First-principles data

r²SCAN run on AuPO2 (R-3m) (remark: doubtful: it includes the strain energy of another functional's geometry) finished: enthalpy of formation = -0.21 eV per atom
LAK run on tetragonal O6 Re1 Tc1 (P4/mmm) (remark: doubtful: it includes the strain energy of another functional's geometry) finished: enthalpy of formation = -1.68 eV per atom
PW91 run on rhombohedral Li2 Nb1 O6 Ta1 (R-3) (remark: doubtful: it includes the strain energy of another functional's geometry) finished: enthalpy of formation = -2.73 eV per atom
PBE run on Fe2MnNi5 (Pmmm) finished: enthalpy of formation = -0.04 eV per atom
PBEsol run on rhombohedral Ge1 Mg2 O6 Si1 (R3) (remark: doubtful: it includes the strain energy of another functional's geometry) finished: enthalpy of formation = -2.46 eV per atom
PBEsol run on monoclinic N3 Ru1 Ti1 W1 (Pm) finished: enthalpy of formation = -0.62 eV per atom
PBEsol run on PtGe (P63mc) (remark: doubtful: it includes the strain energy of another functional's geometry) finished: enthalpy of formation = -0.13 eV per atom [measured: PtGe (Pnma): formation enthalpy = -91 kJ/mol, or -0.47 eV per atom (by direct synthesis calorimetry)]
vdW-DF run on hexagonal C1 Hf1 Ru1 (P-62m) (remark: doubtful: it includes the strain energy of another functional's geometry) finished: enthalpy of formation = -0.32 eV per atom
PBE run on monoclinic Ge2 Pb1 S5 Si1 (Cm) finished: enthalpy of formation = -0.26 eV per atom
PET-OMat-S (machine-learned potential) run on trigonal ordered W0.5Mo0.5S2 (P-3m1) (remark: doubtful: it includes the strain energy of another functional's geometry) finished: enthalpy of formation = -0.84 eV per atom
PBEsol run on orthorhombic Co1 Ni1 Pt1 W1 (Pmmm) finished: enthalpy of formation = -0.05 eV per atom
PBE run on orthorhombic Hf2 S8 Ti1 Zr1 (C222) finished: enthalpy of formation = -1.37 eV per atom
PW91 run on rhombohedral ordered InP0.5As0.5 (R-3m) finished: enthalpy of formation = -0.04 eV per atom
PBE+rVV10L run on Pt4B3 (C2/c) (remark: doubtful: it includes the strain energy of another functional's geometry) finished: enthalpy of formation = -0.05 eV per atom
PET-OMat-S (machine-learned potential) run on SnGe3Si2N8 (Imm2) finished: enthalpy of formation = -0.27 eV per atom
PBE run on BaSrNiBiO6 (F-43m) (remark: doubtful: it includes the strain energy of another functional's geometry) finished: enthalpy of formation = -1.62 eV per atom
PET-MAD-S 1.6 (machine-learned potential) run on Hf4Ge3Sn (R3m) (remark: doubtful: it relaxed to a cell whose proportions differ from the given one's by over 8%) finished: enthalpy of formation = -0.46 eV per atom
PET-OMAD-S (machine-learned potential) run on tetragonal Al1 Li2 Pb1 (P4/mmm) finished: enthalpy of formation = -0.15 eV per atom
PBEsol run on tetragonal Ca1 O6 Sr1 Zr2 (P4/mmm) finished: enthalpy of formation = -3.30 eV per atom
PBE run on monoclinic Hf2 O8 Ta1 Ti1 (P2/m) finished: enthalpy of formation = -3.17 eV per atom
PBE run on tetragonal Al1 O6 Sn2 Ta1 (P4/mmm) finished: enthalpy of formation = -2.13 eV per atom
PBEsol run on trigonal Te8 W5 (P-3m1) (remark: doubtful: it includes the strain energy of another functional's geometry) finished: enthalpy of formation = 0.38 eV per atom
LDA run on cubic Al4 N1 P3 (P-43m) finished: enthalpy of formation = -0.74 eV per atom
PBE+D3(BJ) run on trigonal Hf3 S4 Se4 Ti1 (P3m1) finished: enthalpy of formation = -1.44 eV per atom
MACE-MPA-0 (machine-learned potential) run on Pt3IrGeSi3 (Pm) finished: enthalpy of formation = -0.64 eV per atom
RPBE+D3 run on monoclinic Cd1 Sb1 Te3 (C2/m) (remark: doubtful: it includes the strain energy of another functional's geometry) finished: enthalpy of formation = -0.06 eV per atom
PBE run on tetragonal Ba2 O6 Sn1 Zr1 (P4/mmm) finished: enthalpy of formation = -2.75 eV per atom
LDA run on cubic Al1 Co1 O3 (Pm-3m) (remark: doubtful: it includes the strain energy of another functional's geometry) finished: enthalpy of formation = -1.24 eV per atom
PBE+D3(BJ) run on trigonal S4 Se4 Sn3 Ti1 (P3m1) finished: enthalpy of formation = -0.63 eV per atom
PBEsol run on tetragonal Fe3 Mn3 Sn2 (P4mm) finished: enthalpy of formation = 0.10 eV per atom
PBEsol run on Mg2SiO4 (Fd-3m) finished: enthalpy of formation = -2.88 eV per atom [measured: formation enthalpy = -512 kcal/mol (spinel, 298 K)]
PET-MAD-S 1.6 (machine-learned potential) run on trigonal Cu1 Pt1 (P3m1) finished: enthalpy of formation = -0.11 eV per atom